With LDA, we obtain for AlInS2 (Pnma) a calculated largest E_g near the Fermi energy of 0.584 eV and a calculated HOMO-LUMO gap of 0.584 eV.
With MGGAC, we obtain for a neutral F vacancy (1-fold site) in BaAg2TiF8 (P2/m) (36-atom cell) a calculated largest E_g near the Fermi energy of 2.067 eV and a calculated HOMO-LUMO gap of 0.227 eV.
With HSE06, we obtain for bismuth incorporated on the aluminum sublattice in AlWO4 (C2/m) (1 out of 8) a calculated largest E_g near the Fermi energy of 1.643 eV and a calculated HOMO-LUMO gap of 1.643 eV.
Calculations on NbTaY6O14 (C2/m) with WC yield a calculated largest E_g near the Fermi energy of 3.096 eV and a calculated HOMO-LUMO gap of 3.096 eV.
With PBEsol0, we obtain for a neutral arsenic vacancy (V_As) (site 4 of 5) in Al5GaAs5Sb (Pm) (48-atom host supercell) a calculated largest E_g near the Fermi energy of 1.055 eV, a calculated HOMO-LUMO gap of 1.055 eV, a total magnetization of the cell of 1 μ_B and a highest spin magnetic moment among all atomic sites of 0.056 μ_B.
Calculations on Zn5CdMgO7 (R3m) with N12-SX yield a calculated largest E_g near the Fermi energy of 2.147 eV and a calculated HOMO-LUMO gap of 2.147 eV.
With PBE0-1/3, we obtain for a neutral aluminum-on-lithium antisite defect (Al_Li) in spinel Al5LiO8 (56-atom host supercell) a calculated largest E_g near the Fermi energy of 7.029 eV and a calculated HOMO-LUMO gap of 0.000 eV.
With HSE06, we obtain for silicon-site rhodium (Rh_Si) in eulytine (Bi4Si3O12) (on 1 of 6 sublattice sites) (remark: doubtful) a calculated largest E_g near the Fermi energy of 2.317 eV. In experiments on undoped Bi4Si3O12 (I-43d), the optical gap is 4.35 eV (single crystal, transmission cut-off wavelength).
With HSE06, we obtain for silicon-site antimony (Sb_Si) in UBaSi2O8 (Cmcm) (on 1 of 4 sublattice sites) (remark: doubtful) a calculated largest E_g near the Fermi energy of 1.765 eV.
With r2SCAN50, we obtain for Sc substituting for Ti in MgTi2O5 (C2/c) (1 in 12) (remark: doubtful) a calculated largest E_g near the Fermi energy of 5.569 eV. Experimentally, undoped MgTi2O5 (alloy, Cmcm) has a band gap of 3.4 eV.
With HSE06, we obtain for Zn4Mg3O7 (C2) a calculated largest E_g near the Fermi energy of 3.506 eV and a calculated HOMO-LUMO gap of 3.506 eV.
With r2SCANh, we obtain for Pb3SrTe4 (Cmmm) a calculated largest E_g near the Fermi energy of 1.666 eV and a calculated HOMO-LUMO gap of 1.666 eV.
With HSE06, we obtain for selenium-site bromine (Br_Se) (site 2 of 2) in Mo4S3Se2Te3 (Pm) (on 1 of 4 sublattice sites) a calculated largest E_g near the Fermi energy of 0.750 eV and a calculated HOMO-LUMO gap of 0.000 eV.
With BLYP, we obtain for MgGeO3 ilmenite a calculated largest E_g near the Fermi energy of 4.109 eV and a calculated HOMO-LUMO gap of 4.109 eV. Experimentally, MgGeO3 (Pbca) has an optical gap of 5.68 eV (polycrystal, 295 K, diffuse reflectance).
With r2SCAN, we obtain for indium-site lead (Pb_In) in TaInMn2O6 (R3) (on 1 of 4 sublattice sites) a calculated largest E_g near the Fermi energy of 1.358 eV and a calculated HOMO-LUMO gap of 0.000 eV.
Calculations on Zn substituting for V in Ni3V2O8 (Cmce) (1 in 4) with HSEsol yield a calculated largest E_g near the Fermi energy of 0.808 eV, a calculated HOMO-LUMO gap of 0.808 eV, a total magnetization of the cell of 9 μ_B and a highest spin magnetic moment among all atomic sites of 1.690 μ_B. As measured, undoped Ni3V2O8 (Kagome staircase, Cmce) has a band gap of 2.29 eV (single crystal, 300 K, optical absorption).